Task: estimate the DFT (PBE) result for beta-pyrochlore KOs2O6.
Answer: formation energy from the elements -1.21 eV atom⁻¹

Task: estimate the r2SCAN+D3 result for ScSI [Pmmn].
Answer: lattice parameter a 3.899 Å, b 5.065 Å and lattice parameter c 8.969 Å

Task: estimate the r2SCAN+U with independent particles and G0W0's gap, where absorption reaches 1 per μm result for rock-salt CoO [Fm-3m] (on the r2SCAN+U structure) (remark: by direct transitions alone, 0.55 eV above the indirect gap).
Answer: theoretical Eg^opt 2.72 eV

Task: estimate the DFT (PBEsol) result for brannerite-type MgV2O6.
Answer: formation energy from the elements -2.49 eV atom⁻¹
When MgV2O6 (C2/m) is measured, the formation enthalpy is -2208.3 kJ/mol (298 K).

Q: What does AM05 give for tetragonal Fe2B [I4/mcm]?
A: The magnetization M is 1.06 μB/atom.
In the lab, Fe2B (I4/mcm) shows a saturation moment per atom of 1.27 μB (extrapolated to 0 K).

Q: What does r2SCAN+D4 give for Yb2Ni12P7 [P-6]?
A: The V/N is 12.0 A^3/atom.
As measured, it has a volume of 12.36 Å³/atom (diffraction).

Q: What does r2SCAN with independent particles and G0W0's gap give for cristobalite-type BPO4 [I-4] (at the r²SCAN equilibrium geometry)?
A: The ε∞ is 2.34.
As measured, it has an electronic permittivity of 2.7 (tetragonal I-4, single crystal, in the basal plane, 300 K, FTIR reflectivity).

Q: What does r2SCAN meta-GGA give for MnAl2O4 spinel [Fd-3m]?
A: The elastic stiffness constant C33 is 277 GPa, the elastic stiffness constant C44 is 106 GPa and the elastic stiffness constant C66 is 106 GPa.
Experimentally, MnAl2O4 (Fd-3m) has a C44 of 124.9 GPa (single crystal, Brillouin scattering).

Task: estimate the PET-OMATPES (a learned potential that was trained on r2SCAN), at its own relaxed structure and not DFT's result for half-Heusler MnIrSn.
Answer: formation energy from the elements -0.34 eV atom⁻¹

Q: What does DFT-LDA give for filled skutterudite EuRu4Sb12?
A: The Eu spin moment is 6.77 μB.

Q: What does HSE06+D3 give for rhodochrosite (MnCO3) [R-3c] (remark: D3 may have made this false)?
A: The Mn spin moment is 4.30 μB.
When it is measured, the ordered moment is 5 μB (calcite, for Mn).

Q: What does MS2 give for ZrB12 [Fm-3m]?
A: The V/N is 7.7 A^3/atom.
As measured, it has a volume of 7.82 Å³/atom (293 K, diffraction).

Q: What does PBE+U give for Magnéli phase V4O7?
A: The formation energy from the elements is -2.48 eV atom⁻¹.
Measurements on it find a formation enthalpy of -631 kcal/mol (298 K).

Q: What does vdW-DF2 give for MnPd [Pm-3m] (remark: in its own antiferromagnetic order)?
A: The magnetization M is 0.00 μB/atom.

Task: estimate the rev-vdW-DF2 result for 2H-MoSe2.
Answer: formation energy from the elements -0.68 eV atom⁻¹
Measurements on MoSe2 (P63/mmc) find a formation enthalpy of -234.2 kJ/mol (powder, 298.15 K, fluorine-combustion calorimetry).

Q: What does LAK give for L12 HfRh3?
A: The sound velocity, longitudinal is 5.24 km s⁻¹, the transverse sound velocity vt is 2.92 km s⁻¹ and the θ_Debye is 384 K.
In the lab, it shows a Debye temperature of 400 K (calorimetric, annealed 3 h at 1700 C).

Task: estimate the rev-vdW-DF2 result for rock-salt MnO [Fm-3m] (remark: the mean of the levels into which its lower symmetry splits it).
Answer: zone-center TO phonon frequency 156 cm⁻¹
As measured, it has a zone-centre TO phonon of 262 cm⁻¹ (rocksalt, 298 K, IR reflectance).

Task: estimate the HSEsol result for β-Ga2O3 [C2/m] (remark: of the electrons alone, at long wavelengths).
Answer: index of refraction 1.89 and birefringence Δn 0.0352
In the lab, it shows a refractive index of 1.93.

Q: What does PBEsol with ACBN0's U's give for B1 BaTe (using the r2SCAN-rVV10 relaxed structure)?
A: The theoretical energy gap is 2.66 eV.

Q: What does HSE06 hybrid DFT give for Cs2Hg3I8 [Cm] (remark: it relaxed far from the starting structure)?
A: The formation energy from the elements is -0.85 eV atom⁻¹.

Task: estimate the r2SCANh result for rutile-type RuO2.
Answer: lattice parameter a 4.499 Å and lattice parameter c 3.107 Å
Experimentally, it has a = 4.52, c = 3.12 Å (C4 (rutile) type).

Q: What does B3LYP give for antifluorite Li2Te [Fm-3m]?
A: The lattice parameter a is 6.560 Å.
In experiments on it, a = 6.51 Å (cF12).

Q: What does r2SCANh give for NaSb [P21/c] (using the r2SCAN-rVV10 relaxed structure)?
A: The theoretical energy gap is 1.10 eV.
Experiment gives NaSb (P21/c) a band gap of 0.82 eV.

Q: What does SCAN give for full-Heusler LiPd2Ge?
A: The V/N is 13.4 A^3/atom.